Simulation summary

Compound; Space group; Method; V/N [Å³/atom]; measured
orthorhombic Mn₆Si₅; Ibam; r2SCAN; 12.3; -
monoclinic AsGaO₄; P2/c; r2SCAN; 13.5; AsGaO4 (P3121): volume 13.61 Å³/atom (173 K, diffraction)
Ba3B2N4; P212121; r2SCAN; 19.4; volume 19.25 Å³/atom (diffraction)
orthorhombic La₂SSe₂; Pnma; r2SCAN+rVV10; 27.1; -
tetragonal Hg₄MgSe₄Te; I4̄; r2SCAN+rVV10; 29.4; -
rhombohedral C₂Hf₃Pb₂; R3̄m; r2SCAN; 18.6; -
monoclinic NiSn; C2/m; r2SCAN; 16.4; NiSn (P63/mmc): volume 18.18 Å³/atom (diffraction)
TmCu3I3Br3; P-31m; r2SCAN; 31.0; -
tetragonal As₄Co₂Fe₂KLa; P4̄m2; r2SCAN; 19.8; -
Mg6Ni3Zn2InSb3Te6; P3m1; r2SCAN; 22.9; -
Ce2ZrO6; C2/c; r2SCAN; 12.9; -
triclinic O₂₅Sc₁₁V₄; P1; r2SCAN+U; 11.0; -
TiNiRh2; P4/mmm; r2SCAN; 13.1; -
tetragonal Pr₂Se₂Te; I4̄2d; r2SCAN+rVV10; 29.0; -
Ra3SnO; Imma; HSE06; 35.9; -
perovskite YGaO3; Pnma; r2SCAN+rVV10; 10.9; -
orthorhombic SiWZr; Pnma; r2SCAN; 16.8; -
cubic Bi₃O₁₂Sb₅; I4̄3m; r2SCAN+rVV10; 16.5; -
tetragonal Co₁₅Ge₂Si₃; P4/mmm; r2SCAN; 11.1; -
cubic Cu₄Pd₁₂S₇; I4̄3m; r2SCAN; 15.2; -
AlTe; C2/m; r2SCAN+rVV10; 31.6; -
tetragonal Be₆Co₈NaSi₂Sr₂; P4/mmm; r2SCAN; 14.4; -
tetragonal BaC₈N₈Pt₂Rb₂; P4/mmm; HSE06; 21.0; volume 20.13 Å³/atom (298 K, diffraction)
trigonal F₇GaTi; P3₁21; r2SCAN; 13.9; -
tetragonal In₂KSe₄Tl; P4/mcc; r2SCAN+rVV10; 27.9; -
SrCu2TiS4; P2221; r2SCAN+rVV10; 22.1; -
BeGaAsTe; I212121; r2SCAN+rVV10; 22.5; -
tetragonal BCo₈P₃Pt₁₆; P4/mmm; r2SCAN; 14.1; -
monoclinic Al₂Bi₂CdMn₄O₁₆Pb; Pm; r2SCAN+rVV10; 11.9; -
rhombohedral LuNaO₂; R3̄m; r2SCAN+rVV10; 12.9; -
tetragonal Mn₇Pt₂₄Th; P4/mmm; r2SCAN; 15.6; -
Ba2Ta2O7; Immm; r2SCAN; 14.9; -